NbTaSc₂O₈ [P2, #3] | HSE06 | theoretical minimum vertical band gap: 5.372 eV | G_VRH: 78.12 GPa | VRH Young's modulus: 206.1 GPa | VRH Poisson's ratio: 0.319 | longitudinal wave velocity of the polycrystalline aggregate: 7.074 km/s | polycrystalline shear wave velocity: 3.648 km/s
CsGeAs [P3m1, #156] | HSE06 | theoretical minimum vertical band gap: 0.666 eV
ordered BaI₀.₅Cl₁.₅ [Cm, #8] | HSE06 | theoretical minimum vertical band gap: 5.391 eV
K3InBr4 [I4/mmm], +3.6% biaxial strain in the (001) plane, other dimensions held | evGW@r²SCAN | theoretical minimum vertical band gap: 5.168 eV
rucklidgeite (Bi₂PbTe₄) [R3̄m, #166] | rVV10 | theoretical minimum vertical band gap: 0.417 eV
HgAgFrS₂ [I4̄m2, #119] | PBEsol+SOC | theoretical minimum vertical band gap: 0.204 eV
ZnSn3O4 [Pmm2] | GW (G₀W₀@r²SCAN) | theoretical minimum vertical band gap: 2.576 eV
ZnCdMg₂O₄ [P4̄m2, #115], at p = 2 GPa | HSE06 | theoretical minimum vertical band gap: 2.951 eV
Zn₂AsBr [I4̄2d, #122], keeping the Zn₂PBr lattice | HSE06 | theoretical minimum vertical band gap: 2.421 eV
K2RuO2Cl4 [I4/mmm] | evGW@r²SCAN | theoretical minimum vertical band gap: 5.090 eV
Cs2N3I [P4/mbm] | r2SCAN | theoretical minimum vertical band gap: 4.628 eV
Bi₂MgCaRb₂ [P4̄m2, #115] | PBEsol | theoretical minimum vertical band gap: 0.645 eV
InLiTe₂ [P3̄m1, #164], +1.5% strain along [112̄0], no Poisson relaxation | GW (G₀W₀@HSE06) | theoretical minimum vertical band gap: 1.703 eV [measured: unstrained InLiTe2 (tetragonal, I-42d): band gap = 1.5 eV (direct)]
B₂NP [P4̄m2, #115] | PBEsol | theoretical minimum vertical band gap: 1.057 eV
TaPO₅ [P4/nmm, #129], at p = 10 GPa | HSE06 | theoretical minimum vertical band gap: 5.998 eV
stannite SnCdCu₂Se₄ [I4̄2m, #121] | HISS | theoretical minimum vertical band gap: 1.010 eV [measured: band gap = 0.96 eV]
GaN [P4₂/mnm, #136] | HSEsol | theoretical minimum vertical band gap: 3.119 eV [measured: GaN (wurtzite, P63mc): band gap = 3.5 eV]
CuSr₂LiO₄ [P4/mmm, #123], keeping the LiSr₂AgO₄ lattice | B3PW91 | theoretical minimum vertical band gap: 2.450 eV
CrF₆ [R3̄, #148], at p = 1 GPa | HSE06 | theoretical minimum vertical band gap: 3.428 eV
FeRuTiGe [F4̄3m, #216], under uniaxial strain of +3% in the [001] direction | HSE06 | theoretical minimum vertical band gap: 1.330 eV | strain energy: 11.87 meV atom⁻¹ | uniaxial tensile stress (negative in compression): 9.699 GPa
Al₂GaIn₂As₅ [R3m, #160], keeping the In₂GaAl₂P₅ lattice | HISS | theoretical minimum vertical band gap: 1.952 eV
ZnGeN2 [I-42d] | PBEsol | theoretical minimum vertical band gap: 1.606 eV [measured: ZnGeN2 (Pna21): band gap = 3.2 eV (powder, diffuse reflectance at room temperature)]
Li₄Cs₂Br₅Cl [I4̄2m, #121], under +2.4% shear between [100] and [001] | GLLB-SC | theoretical minimum vertical band gap: 8.366 eV
ordered Sr₀.₇₅Ca₀.₂₅O [Pm3̄m, #221] | SCAN | theoretical minimum vertical band gap: 3.759 eV
CdPb₃Se₂Te₂ [R3m, #160] | r2SCAN | theoretical minimum vertical band gap: 1.001 eV
LaSi₂NbO₈ [I4̄m2, #119] | sX-LDA | theoretical minimum vertical band gap: 3.736 eV
Hg3BeSe2Te2 [Pmm2] | HSEsol | theoretical minimum vertical band gap: 0.484 eV
ordered Sn₀.₂₅Si₀.₇₅ [P4̄m2, #115] | LDA (remark: doubtful: the gap is so narrow that the bands may be crossed or inverted) | theoretical minimum vertical band gap: 0.414 eV
Pb₂GeSe₂Te [P3m1, #156], keeping the Pb₂SnSe₂Te lattice | HSE06 | theoretical minimum vertical band gap: 1.141 eV
YK₂O₆I [Fm3̄m, #225], (001) biaxial strain, ε = +1% | TASK | theoretical minimum vertical band gap: 3.510 eV
Ga₃NP₂ [Imm2, #44], keeping the Al₃NP₂ lattice | HSE06 | theoretical minimum vertical band gap: 1.306 eV
Zn₃Pb₃Se₅Te [P3m1, #156] | LDA | theoretical minimum vertical band gap: 1.013 eV